First-principles data

| compound | symmetry | case | theory | remark | result | experiment |
|---|---|---|---|---|---|---|
| AgZnInTe$_{3}$ | C222$_{1}$ | - | DFT-HSE06 | - | theoretical E$_{g}$ (direct) 1.27 eV; theoretical energy gap including spin-orbit interaction 1.01 eV | - |
| Pb2MnReO6 | C2/m | - | DFT-r2SCAN | - | theoretical E$_{g}$ 0.00 eV | - |
| low clinoenstatite magnesium metasilicate | - | - | DFT-r2SCAN | - | volume 10.4 Å^3/atom | volume = 10.61 Å³/atom (diffraction) |
| SrPd$_{2}$Sb | Pnma | - | DFT-r2SCAN | - | density 7.77 g cm⁻³; E$_{hull}$ (compound itself excluded from the hull) 14 meV per atom; cohesive energy 3.97 eV atom⁻¹; Fermi-level density of states 0.34 per eV per atom | - |
| Pt$_{3}$CuAl (151) | Cmcm | - | DFT-r2SCAN | - | work function φ 5.21 eV | - |
| BaPd$_{3}$Si (011) | Imma | - | r2SCAN+rVV10 | - | surface energy σ 1.17 J m⁻² | - |
| Cu8HfSn3S12 | P1 | (-111) surface | DFT-r2SCAN | may be polar | surface energy σ 0.39 J m⁻² | - |
| ScIr$_{3}$B$_{2}$ (20$\bar{2}$1) | P6/mmm | - | DFT-r2SCAN | perhaps lowered by a distortion | surface energy σ 1.96 J m⁻² | - |